Simulation summary

CdZn₂O₃ in Imm2, #44, (001)-plane biaxial strain: +2% by PBE0@PBE → theoretical band gap 2.19 eV
LaAgOSe in P3m1 by HSE06+D3(BJ) → theoretical smallest direct gap 0.918 eV
AlB₃P₄ in C2/m, #12 by r2SCAN (remark: doubtful: it includes the strain energy of another functional's geometry) → formation energy -0.02 eV per atom
ordered GeS₀.₂₅Se₀.₇₅ in Pm, #6, +2.4% uniaxial deformation along [100] by rVV10 → volume 24.6 Å³ per atom
InGaSSe, freestanding sheet by PBE0@PBE → theoretical band gap 3.14 eV
MnFe₂Pt₄Pd₅ in Pmmm, #47 by LAK → density of states within about 0.4 eV of the Fermi level 0.517 states/eV per atom, spin polarisation near the Fermi level -36.32 %, largest spin moment on one atom 4.059 μB
HfSTe in P6₃mc, #186 by PBE+D3(BJ) → bulk modulus 35 GPa
RuNiSi₄ in R3̄m, #166, at 8 gigapascals by LDA → density of states within about 0.2 eV of the Fermi level 0.334 states/eV per atom
NiFe in R3̄m, #166, +2% uniaxial deformation along [112̄0] by PBE → magnetic moment 1.55 μB per atom; vs experiment: unstrained Fe0.5Ni0.5 (alloy, Fm-3m): saturation moment per atom = 1.65 μB (magnetisation)
Sn₄Ge₇Si in P3m1, #156 by rev-vdW-DF2 (remark: doubtful: it includes the strain energy of another functional's geometry) → formation energy 0.08 eV per atom
hexagonal close-packed titanium by PBE → density of states within about 0.2 eV of the Fermi level 1.050 states/eV per atom, mean Fermi velocity 2.780 10⁵ m/s, Drude plasma energy (mean over directions) 3.931 eV, Drude plasma energy (in the basal plane) 3.898 eV, Drude plasma energy (along c) 3.997 eV, resistivity times mean free path, ρλ (mean over directions) 11.45 10⁻¹⁶ Ω m²; vs experiment: plasma energy = 2.52 eV (Drude fit by eye to infrared optical constants)
As4SSe3I4 in Pm, on the lattice of Sb4SSe3I4 by PBE+D3(BJ) → hole mass (harmonic mean over directions) 1.499 m_e
Mg₂CdZn₅O₈ in Cm, #8, (001)-plane biaxial strain: +0.5% by r2SCAN → electron effective mass 0.24 electron masses
Co4N in Pm-3m, on the lattice of Mn4N by PBE → density of states within about 0.2 eV of the Fermi level 1.342 states/eV per atom, spin polarisation near the Fermi level -81.36 %, largest spin moment on one atom 1.953 μB; vs experiment: Co4N (Pm-3m): ordered moment = 1.75 μB (film, for Co, 17 K, polarised neutron reflectivity at 0.5 T)
Bi₂SbAsSe₃Te₃, freestanding sheet by PBEsol → lattice constant a 4.105 Å, lattice constant b 7.133 Å, mean distance to the nearest neighbour 2.816 Å, height between the outermost atoms 7.297 Å, shortest distance from Bi to its first shell of neighbours 2.829 Å, longest distance from Bi to its first shell of neighbours 3.236 Å
BaSrTi₂O₆ (BST50) in Amm2, #38, (001)-plane biaxial strain: +4.5% by PBE → energy relative to the unstrained cell 44.61 meV/atom, mean in-plane stress, positive in tension 11.38 GPa
ordered Sc₀.₅Ga₀.₅N in P3m1, #156 by PET-OMAD-S (machine-learned potential) → volume 12.8 Å³ per atom
SrFe₂P₄O₁₄ in P1̄, #2, (001)-plane biaxial strain: +1.5% by PBEsol (remark: not the ground state; doubtful) → electron effective mass 6.67 electron masses
w-boron nitride in P6₃mc, #186, uniaxially strained by -3% along [112̄0], zero transverse strain by PBE → theoretical smallest direct gap 8.103 eV; vs experiment: BN (hexagonal (layered), P63/mmc): smallest direct gap = 6.42 eV (film, 300 K, photocurrent excitation spectroscopy)
InB₃P₄ in R3m, #160 by rVV10 (remark: doubtful: it includes the strain energy of another functional's geometry) → formation energy -0.16 eV per atom
TiPdAgSi in F4̄3m, #216 by SCAN → density of states within about 0.2 eV of the Fermi level 0.587 states/eV per atom, mean Fermi velocity 2.803 10⁵ m/s
ordered In₀.₅Ga₀.₅Te in I4/mcm, #140 by PBEsol → formation energy -0.19 eV per atom
CaF₂ (calcium fluoride) in Pmc2₁, #26 by PBEsol → density 3.098 g/cm³, mean distance to the nearest neighbour 2.250 Å, lattice constant a 3.470 Å, lattice constant b 4.105 Å, lattice constant c 5.876 Å, shortest distance from Ca to another atom 2.188 Å; vs experiment: CaF2 (Fm-3m): density = 3.18 g/cm³ (natural)
Pb3ZrTi2Se9 in P-3m1 by PBE → density 6.098 g/cm³, mean distance to the nearest neighbour 2.643 Å, lattice constant a 7.218 Å, lattice constant c 9.170 Å, mean distance from the Se site to its 2 nearest neighbours 2.592 Å